Calculated properties

PBEsol predicts that SnHgCu<sub>2</sub>Se<sub>2</sub>S<sub>2</sub> [#42] (+0.8% biaxial strain in the (001) plane) has an average volume per atom of 22.7 Å³/atom.
r2SCAN+rVV10 gives calcite-type iron borate a largest local spin magnetic moment μ<sub>spin</sub> of 4.109 μB. In the lab, it shows an ordered moment of 4.7 μB (for Fe, 77 K).
MS-B86bl gives TiIn<sub>2</sub>RbCl<sub>6</sub> [#146] (+1.5% biaxial strain in the (0001) plane) a magnetic moment of 0.10 μB/atom.
r²SCAN predicts that Hg4ZnSe5 [R-3m] has an average volume per atom of 22.8 Å³/atom.
PBE0@PBE gives Al<sub>2</sub>GaPAs<sub>2</sub> [#44] (-1% biaxial strain in the (100) plane) a calculated minimum direct band gap of 3.080 eV.
vdW-DF-cx gives Cd4SeS3 [Cmmm] (remark: doubtful: it includes the strain energy of another functional's geometry) a ΔE<sub>f</sub> of -0.65 eV per atom.
PBE predicts that Ni<sub>2</sub>V<sub>3</sub>Ge<sub>3</sub> [#63] has a calculated band gap on the k-point mesh, which may exceed the true gap (0 if below 0.1 eV) of 0.00 eV.
r²SCAN gives Hf<sub>2</sub>ScAs [#63] an electronic DOS in a window of about ±0.2 eV centered on the Fermi energy of 0.855 states/eV per atom, an arithmetic mean of the Voigt and Reuss shear moduli of 57.14 GPa, a VRH Young's modulus of 146.3 GPa, a Poisson's ratio (Hill) of 0.280, an isotropic aggregate V<sub>P</sub> of 4.399 km/s and a shear sound speed (polycrystalline) of 2.432 km/s.
r²SCAN gives palmierite-type barium orthovanadate (-1% uniaxial strain along [1-100]) a unit cell dimension c of 21.39 angstrom, a crystallographic density D<sub>x</sub> of 5.176 g/cc, a mean nearest-neighbor separation of 1.932 angstrom, a shortest V–neighbor distance in the first coordination shell of 1.704 angstrom, a maximum first-shell V–neighbour separation r<sub>max</sub> of 1.720 angstrom and an avg. transverse strain ε<sub>T</sub> of 0.302 %. In experiments on unstrained Ba3V2O8 (R-3m), the density is 5.14 g/cm³. In experiments on unstrained Ba3V2O8 (R-3m), a = 5.762, c = 21.287 Å (diffraction).
SevenNet-l3i5 (machine-learned potential) gives Ga<sub>3</sub>Pt<sub>2</sub>Y<sub>2</sub> [#12] a ΔE<sub>f</sub> of -0.95 eV per atom.
r2SCAN+D3(BJ) predicts that Nb<sub>2</sub>PdS<sub>6</sub> [#12] (at 2 GPa) has a cell length a of 11.44 angstrom, a cell parameter along the b axis of 3.254 angstrom, a unit cell dimension c of 9.782 angstrom, a crystallographic density D<sub>x</sub> of 4.851 g/cc, a mean nearest-neighbor separation of 2.391 angstrom and a shortest S–neighbor distance in the first coordination shell of 2.319 angstrom.
r²SCAN predicts that Zn<sub>2</sub>Ag<sub>3</sub>CuSi<sub>2</sub>S<sub>8</sub> [#1] (-2% uniaxial strain along [010]) has a cell length a of 6.399 angstrom, a cell parameter along the b axis of 6.706 angstrom, a unit cell dimension c of 7.411 angstrom, a crystallographic density D<sub>x</sub> of 4.338 g/cc, a mean nearest-neighbor separation of 2.232 angstrom and a shortest S–neighbor distance in the first coordination shell of 2.108 angstrom.
r2SCAN+rVV10 gives CrHfCN [Fdd2] (remark: doubtful: it includes the strain energy of another functional's geometry) a relative energy vs. I-4m2 ordering of -9.644 meV/atom.
r²SCAN gives Fe<sub>3</sub>MoB<sub>4</sub> [#2] a crystallographic density D<sub>x</sub> of 7.091 g/cc, a mean nearest-neighbor separation of 1.980 angstrom, a cell length a of 5.171 angstrom, a cell parameter along the b axis of 5.184 angstrom and a unit cell dimension c of 6.406 angstrom.
PET-OMAD-S+D3(BJ) (machine-learned potential) predicts that KBiSSe [Cm] has an average volume per atom of 26.8 Å³/atom.
HSE06 gives MnTiTe<sub>4</sub> [#164] a magnetic moment of 0.55 μB/atom.